| compound | space group | theory | MLIP-relaxed volume (no DFT relaxation) [Å3/atom] | E$_f$ (MLIP energy and geometry, not DFT-relaxed) [eV/atom] | MLIP energy above competing phases (MLIP-relaxed structure, no DFT relaxation) [meV/atom] | lab value |
|---|---|---|---|---|---|---|
| lanthanum beryllium oxide (La$_2$BeO$_4$) | C2/m, monoclinic | a learned potential, on a structure that the potential relaxed and DFT didn't | 12.83 | -3.487 | 90 | - |
| cesium phosphide (Cs$_3$P$_7$) | P4$_1$, tetragonal | a learned potential, on a structure that the potential relaxed and DFT didn't | 33.18 | -0.483 | 24 | - |
| rhodium silicide | P4/mmm, tetragonal | a learned potential, on a structure that the potential relaxed and DFT didn't | 12.70 | -0.544 | 288 | RhSi (P213): formation enthalpy = -122.17 kJ/mol, or -0.63312 eV/atom; RhSi (P21/c): volume = 13.04 Å³/atom (diffraction) |
| potassium copper chromium sulfide (KCuCr$_2$S$_4$) | C2, monoclinic | a learned potential, on a structure that the potential relaxed and DFT didn't | 17.61 | -0.904 | 32 | - |
| Li-In-Sn compound LiInSn | F-43m, cubic | a learned potential, on a structure that the potential relaxed and DFT didn't | 24.43 | -0.268 | -31 | volume = 24.80 Å³/atom (diffraction) |
| barium cobalt ruthenium oxide (Ba$_2$CoRuO$_6$) | P6$_3$mc, hexagonal | a learned potential, on a structure that the potential relaxed and DFT didn't | 12.88 | -2.060 | 13 | - |
| AgGdGe$_2$Te$_4$ | P4/mmm, tetragonal | a learned potential, on a structure that the potential relaxed and DFT didn't | 27.46 | -0.469 | 95 | - |
| calcium rhodium germanide (Ca$_2$Rh$_2$Ge) | Fdd2, orthorhombic | a learned potential, on a structure that the potential relaxed and DFT didn't | 20.66 | -0.622 | 16 | - |
| samarium iron tungsten oxide (Sm$_3$Fe$_3$WO$_{12}$) | P1, triclinic | a learned potential, on a structure that the potential relaxed and DFT didn't | 12.03 | -2.674 | 79 | - |
| titanium arsenide (Ti$_5$As$_6$) | P-3m1, trigonal | a learned potential, on a structure that the potential relaxed and DFT didn't | 18.26 | -0.787 | 114 | - |
| lithium copper gold silicide (LiCuAuSi) | F-43m, cubic | a learned potential, on a structure that the potential relaxed and DFT didn't | 13.17 | -0.218 | 41 | - |
| Li4MnPd3O8 | P2 | a learned potential, on a structure that the potential relaxed and DFT didn't | 9.60 | -1.429 | 99 | - |
| MgOsGe2 | Cmcm | a learned potential, on a structure that the potential relaxed and DFT didn't | 15.77 | -0.155 | 24 | - |
| MgVSiO4 | Imma | a learned potential, on a structure that the potential relaxed and DFT didn't | 9.57 | -2.894 | 30 | - |
| sodium copper oxide (Na$_5$CuO$_4$) | P-42m, tetragonal | a learned potential, on a structure that the potential relaxed and DFT didn't | 13.82 | -0.915 | 417 | - |
| holmium nickel boride (Ho$_5$Ni$_3$B) | Pnma, orthorhombic | a learned potential, on a structure that the potential relaxed and DFT didn't | 19.77 | -0.308 | 109 | - |